formula  symmetry  system  functional  remark  volume [A^3/atom]  lab value
B1 MgO  -  -  PBE+D3  doubtful  9.3  volume = 9.31 Å³/atom (296 K, diffraction)
RbTlO2  R-3m  -  LDA  -  15.9  -
Cu3SbSe4  P-43m  -  PET-OMAD-S (machine-learned potential)  -  20.0  Cu3SbSe4 (I-42m): volume = 22.59 Å³/atom (diffraction)
zinc-blende BP  F-43m  at p = 5 GPa  PET-OMAD-S (machine-learned potential)  -  11.2  BP (F-43m) at ambient pressure: volume = 11.68 Å³/atom (diffraction)
RhTe  P63/mmc  -  RPBE  -  20.8  volume = 19.51 Å³/atom (diffraction)
NaCl-type TlI  -  -  PBEsol  -  40.6  TlI (Pm-3m): volume = 36.99 Å³/atom (diffraction)
O3-NaScO2  R-3m  -  r2SCAN  -  11.7  volume = 11.77 Å³/atom (diffraction)
zircon-type YVO4  -  -  PBEsol  -  13.1  volume = 13.28 Å³/atom (diffraction)
delta-TiH2  Fm-3m  -  r2SCAN  -  7.1  volume = 7.42 Å³/atom (diffraction)
PtCu2  Immm  -  PBEsol  -  12.7  -
Y2ScAlN4  R-3m  -  PET-OMAD-S (machine-learned potential)  -  12.0  -
TiMoN  I41md  -  PBEsol  -  11.8  -
tetragonal PbTiO3  P4mm  at p = 15 GPa  PBEsol  -  11.3  PbTiO3 (P4mm) at ambient pressure: volume = 12.66 Å³/atom (90 K, diffraction)
zinc-blende AlP  -  -  LDA  -  20.0  -
Na2Te  Fm-3m  +1.6% uniaxial strain along [110]  PET-OMat-S (machine-learned potential)  -  33.1  unstrained Na2Te (Fm-3m): volume = 32.42 Å³/atom (diffraction)
half-Heusler NbRuSb  F-43m  -  PET-OMAD-S (machine-learned potential)  -  19.1  -
Ta  Im-3m  at p = 4 GPa  r2SCAN  -  17.8  Ta (Im-3m) at ambient pressure: volume = 18.06 Å³/atom (diffraction)
tetragonal CsO2  -  +3% isotropic strain within the (110) plane  r2SCAN  -  24.2  unstrained CsO2 (I4/mmm): volume = 24.55 Å³/atom (diffraction)
CuAu-ordered GaP0.5As0.5  -  -3% isotropic strain within the (001) plane  PBE+D3  doubtful  20.9  -
AgCuSb2  P-3m1  -  r2SCAN  -  21.6  -
NbP  I41md  -  PET-OMAD-S (machine-learned potential)  -  15.6  -
YGaN2  P3m1  -1% isotropic strain within the (0001) plane  SevenNet-l3i5 (machine-learned potential)  -  15.0  -
B3 AgBr  -  -  r2SCAN  -  30.4  AgBr (Fm-3m): volume = 24.07 Å³/atom (diffraction)
antifluorite Na2Se  Fm-3m  -  PBEsol  -  25.8  volume = 26.31 Å³/atom (diffraction)